| formula | symmetry | case | experiment | method | remark | result |
|---|---|---|---|---|---|---|
| HfMo2N4W | P3m1 | - | - | optB88-vdW | - | N(E) within ~0.2 eV of E_F 0.368 states/eV per atom |
| BSi2V | R3m | at 4 GPa | - | revTPSS | - | N(E) within ~0.2 eV of E_F 0.441 states/eV per atom; ⟨v_F⟩ 4.756 10⁵ m/s |
| IrNi2Cu2Al5 | Cm | +1% biaxial strain in the (001) plane | - | DFT-PBE | - | N(E) within ~0.2 eV of E_F 0.368 states/eV per atom; strain energy E_s 2.222 meV/atom; mean in-plane stress σ_∥ (positive = tensile) 2.571 GPa |
| Hg2P3 | C2/m | - | - | DFT-PBEsol | - | N(E) within ~0.2 eV of E_F 0.169 states/eV per atom |
| InSr2TlZn4 | R-3m | - | - | PBE+D3 | - | N(E) within ~0.2 eV of E_F 0.372 states/eV per atom; G_VRH 14.32 GPa; Young's modulus (Voigt–Reuss–Hill average) 37.86 GPa; elastic modulus C11 54.28 GPa; elastic modulus C12 25.05 GPa; elastic modulus C13 26.31 GPa |
| hcp Ag | P63/mmc | -0.5% uniaxial strain along [0001] | - | SCC-DFTB (tight binding) | - | N(E) within ~0.2 eV of E_F 0.354 states/eV per atom; ⟨v_F⟩ 10.71 10⁵ m/s; strain energy E_s 0.073 meV/atom; uniaxial stress (tension positive) -0.426 GPa |
| Au2Cu2InSn | I4mm | sheared by +2.25% between the [110] and [001] axes | - | DFT-PBEsol | - | N(E) within ~0.2 eV of E_F 0.296 states/eV per atom; strain energy E_s 1.061 meV/atom; shear stress component 0.851 GPa |
| CoFe2Mn | P2/m | +1% equibiaxial strain in (001) | - | DFT-r2SCAN | - | N(E) within ~0.2 eV of E_F 0.543 states/eV per atom; ⟨v_F⟩ 3.767 10⁵ m/s; spin polarization near the Fermi level -40.83 %; max. atomic spin moment m_s 3.245 μ_B |
| Nb2TiRe | P2/m | +2.4% biaxial strain in the (001) plane, other dimensions held | - | DFT-PBE | - | N(E) within ~0.2 eV of E_F 1.053 states/eV per atom; strain energy E_s 24.76 meV/atom; mean in-plane stress σ_∥ (positive = tensile) 9.282 GPa |
| GePtSeTe | P4/mmm | - | - | WC | - | N(E) within ~0.2 eV of E_F 0.380 states/eV per atom; ⟨v_F⟩ 9.831 10⁵ m/s |
| ordered PtNiSi0.5Ge1.5 | Pm | uniaxial strain ε = -0.5% along [001] | - | DFT-PBEsol | - | N(E) within ~0.2 eV of E_F 0.360 states/eV per atom; strain energy E_s 0.176 meV/atom; uniaxial stress (tension positive) -0.633 GPa |
| AlZn | P-6m2 | - | - | PBE+D3 | - | N(E) within ~0.2 eV of E_F 0.349 states/eV per atom; ⟨v_F⟩ 14.71 10⁵ m/s |
| CrN3NbTi | P3m1 | - | - | optB88-vdW | - | N(E) within ~0.2 eV of E_F 0.390 states/eV per atom; spin polarization near the Fermi level -11.31 %; max. atomic spin moment m_s 2.182 μ_B |
| CrFeAl2Ge2 | P-4m2 | +3% biaxial strain in the (100) plane | - | DFT-PBE | - | N(E) within ~0.2 eV of E_F 0.468 states/eV per atom; spin polarization near the Fermi level -39.53 %; max. atomic spin moment m_s 1.750 μ_B |
| FeMnNiPt | Pmmm | - | - | DFT-PBE | - | N(E) within ~0.2 eV of E_F 1.072 states/eV per atom; ⟨v_F⟩ 2.931 10⁵ m/s; spin polarization near the Fermi level -45.30 %; max. atomic spin moment m_s 3.338 μ_B |
| CCrN3W3 | P3m1 | - | - | DFT (LDA) | - | N(E) within ~0.2 eV of E_F 0.472 states/eV per atom |
| Ga2Ta3 | P4/mbm | - | - | DFT (LDA) | - | N(E) within ~0.2 eV of E_F 0.331 states/eV per atom |
| Sn2PbSi5 | Cm | - | - | DFT (LDA) | - | N(E) within ~0.2 eV of E_F 0.075 states/eV per atom |
| Al5CuNiPt2 | P3m1 | - | - | DFT-PBE | - | N(E) within ~0.2 eV of E_F 0.526 states/eV per atom |
| Cd2Na | Fd-3m | - | - | DFT-PBE | doubtful | N(E) within ~0.2 eV of E_F 0.351 states/eV per atom |
| cubic CTi | - | - | shear modulus = 183 GPa (polycrystal, 298 K), Young's modulus = 450 GPa (fcc), C12 = 113 GPa, C44 = 175 GPa (NaCl structure) | DFT-PBE | - | N(E) within ~0.2 eV of E_F 0.150 states/eV per atom; ⟨v_F⟩ 5.684 10⁵ m/s; G_VRH 183.1 GPa; Young's modulus (Voigt–Reuss–Hill average) 442.2 GPa; elastic modulus C12 119.0 GPa; elastic modulus C44 172.6 GPa |
| Au6InSn | P4/mmm | - | - | rSCAN | - | N(E) within ~0.2 eV of E_F 0.312 states/eV per atom |
| AlSb | Cmcm | uniaxial strain ε = +1.5% along [010] | - | DFT-PBEsol | - | N(E) within ~0.2 eV of E_F 0.353 states/eV per atom; strain energy E_s 0.808 meV/atom; uniaxial stress (tension positive) 0.806 GPa |
| LuRu5 | P6/mmm | - | - | DFT-r2SCAN | - | N(E) within ~0.2 eV of E_F 0.965 states/eV per atom; spin polarization near the Fermi level -1.23 %; max. atomic spin moment m_s 1.209 μ_B |